Compound; Space group; Case; Theory; Remark; Result; experiment
Sc₂TaVO₈; I4̄; -; PET-MAD-S 1.6 (machine-learned potential); -; "stiffness matrix element C11 264.6 GPa; stiffness matrix element C12 189.7 GPa; stiffness matrix element C13 86.76 GPa; stiffness matrix element C33 236.7 GPa; stiffness matrix element C44 20.55 GPa"; -
Cu2Sb; P4/nmm; -1% uniaxial strain along [110]; r²SCAN; -; "a 3.990 angstrom; cell parameter along the c axis 6.071 angstrom; density 8.553 g/cm^3; average nearest-neighbour interatomic distance 2.593 angstrom; shortest Cu nearest-neighbour distance 2.566 angstrom; largest Cu–ligand distance in the first coordination shell 2.849 angstrom"; "unstrained Cu2Sb (Cu2Sb type, P4/nmm): a = 3.99, c = 6.09 Å; unstrained Cu2Sb (cuprostibite, P4/nmm): density 8.42 g/cm³ (calculated from cell, natural mineral, X-ray)"
BiSbSe3; -; sheet, -2% biaxial strain in its plane; LDA; -; "strain energy per atom 7.152 meV/atom; mean in-plane stress (σ_xx + σ_yy)/2 (negative in compression) -2.118 N/m"; -
WSeTe; -; sheet; PBE; -; calculated band gap E_g 1.35 eV; -
GeSn₂N₄; Pm; -; HSE06@PBE; -; calculated lowest direct bandgap 1.686 eV; -
KNaGeF₆; F4̄3m; biaxial ε_∥ = -1%, (001) plane; PBEsol; -; average volume per atom 14.9 Å³ per atom; -
B2 PtTi; Pm-3m; -; PBEsol; -; average volume per atom 15.5 Å³ per atom; volume 16.26 Å³/atom (diffraction)
GeSb₂S₄; -; two-dimensional (2D) nanosheet; r²SCAN; -; calculated band gap E_g 0.31 eV; -
InCuO; Pma2; -; AM05; doubtful: it includes the strain energy of another functional's geometry; formation energy per atom -0.38 eV per atom; -
MgZnO₂; C2/m; under 5 GPa; PBEsol; -; average volume per atom 9.3 Å³ per atom; -
Mo₂S₃Se; P3m1; -; PBE+D3(BJ); -; average volume per atom 17.8 Å³ per atom; -
Fe2SbTe; P-6m2; +0.8% uniaxial strain along [0001]; r²SCAN; -; total magnetic moment per atom 0.88 μB per atom; -
MoSeS; P-3m1; -1.5% uniaxial strain along [11-20], other dimensions held; HSE06@PBE; -; calculated band gap E_g 1.22 eV; MoSeS (P3m1): band gap 1.96 eV (film, 1 layer, 13 K, scanning tunnelling spectroscopy)
InGaSb₂; P3m1; uniaxial [112̄0] strain of -3%; PET-OMAD-S (machine-learned potential); -; lowest zone-center optical phonon frequency (negative if imaginary) 31.19 cm-1; -
tausonite (SrTiO₃); -; uniaxial [110] strain of -2%; r²SCAN+rVV10; -; lowest zone-center optical phonon frequency (negative if imaginary) -91.14 cm-1; -
SiGe₃N₄O₂; P1; uniaxial [010] strain of +1.6%; GW (G0W0@PBEsol); -; calculated band gap E_g 4.93 eV; -
NbWS₄; -; two-dimensional (2D) nanosheet; MACE-MPA-0 (machine-learned potential); -; average two-dimensional elastic modulus E_2D 104.9 N/m; -
SnPtSe₄; P3m1; -; PBEsol; doubtful: it includes the strain energy of another functional's geometry; formation energy per atom -0.32 eV per atom; -
BaGeO3; R32; -; PBE; -; lowest zone-center optical phonon frequency (negative if imaginary) -196.2 cm-1; -
CSi₃O₈; P3m1; -; PBEsol; -; formation energy per atom -2.28 eV per atom; -
TiPtSi; Pnma; biaxial ε_∥ = +1%, (001) plane; PBEsol; -; "a 6.365 angstrom; lattice parameter b 3.818 angstrom; cell parameter along the c axis 7.274 angstrom; density 10.19 g/cm^3; average nearest-neighbour interatomic distance 2.463 angstrom; shortest Ti nearest-neighbour distance 2.625 angstrom"; TiPtSi (Pnma): a = 6.335, b = 3.801, c = 7.336 Å (powder XRD, on the paper's own axes)
Sn₇Si₅; P3m1; -; LAK; -; average DOS within approximately ±0.4 eV of the Fermi level 0.137 states/eV per atom; -
Cs2PdF6; Fm-3m; -2% uniaxial strain along [111]; WC; -; average volume per atom 18.6 Å³ per atom; unstrained Cs2PdF6 (Fm-3m): volume 20.25 Å³/atom (diffraction)
W₂S₃Se; -; two-dimensional (2D) nanosheet; PBEsol; doubtful; ionization energy 5.37 eV; -